Simulation summary

ordered Sn₀.₅Si₁.₅GeC (No. 8) by PET-OMAD-S (machine-learned potential) => V/N 15.8 Å³/atom
Pt1 S1 (No. 131) by optB88-vdW => V/N 19.2 Å³/atom; vs observed: volume = 18.36 Å³/atom (diffraction)
ice VIII (H2O) (I41/amd), -0.5% biaxial strain in the (001) plane by PBE+D3(BJ) => V/N 6.2 Å³/atom; vs observed: unstrained H2O (I41/amd): volume = 6.20 Å³/atom (diffraction)
La1 Mn1 Si1 (No. 129), collinear AFM, moments changing sign from one (110) plane to the next by PBEsol => V/N 19.7 Å³/atom
Mg1 Pb2 S2 Se1 (No. 164) by SevenNet-l3i5 (machine-learned potential) => V/N 24.9 Å³/atom
ordered CoNiGe₀.₅Si₁.₅ (No. 6), -1.5% biaxial strain parallel to (100) by GFN1-xTB (tight binding) => V/N 12.8 Å³/atom
Li2TaNbO6 (R-3) by r2SCAN => V/N 10.6 Å³/atom
diopside (CaMgSi2O6) (C2/c) by r2SCAN+rVV10 => V/N 10.9 Å³/atom; vs observed: volume = 10.97 Å³/atom (diffraction)
Co4GeSi3 (R3), +2% biaxial strain in the (10-10) plane by GFN1-xTB (tight binding) => V/N 11.8 Å³/atom
MgAgAs-type LuPtSb by LDA => V/N 21.7 Å³/atom
Ba1 La1 O6 Sn2 (No. 155) by PBE => V/N 15.1 Å³/atom
Pd1 Pt1 Si1 (No. 189) by LDA => V/N 14.0 Å³/atom
Fe1 Ni2 Ti2 Zr1 (No. 11), +1% biaxial strain parallel to (001) by PBEsol => V/N 14.1 Å³/atom
CdI2-type HfS₂, +3% biaxial strain parallel to (0001) by PET-OMAD-S+D3(BJ) (machine-learned potential) => V/N 21.1 Å³/atom
rock-salt CsCl (No. 225), uniaxially strained by +1% along [111] by PBE => V/N 44.3 Å³/atom; vs observed: unstrained CsCl (Fm-3m): volume = 43.24 Å³/atom (diffraction)
clinopyroxene MgGeO3 (C2/c), +1.5% uniaxial strain along [001] by rigid-ion Morse (force field) => V/N 12.1 Å³/atom; vs observed: unstrained MgGeO3 (C2/c): volume = 10.88 Å³/atom (293 K, diffraction)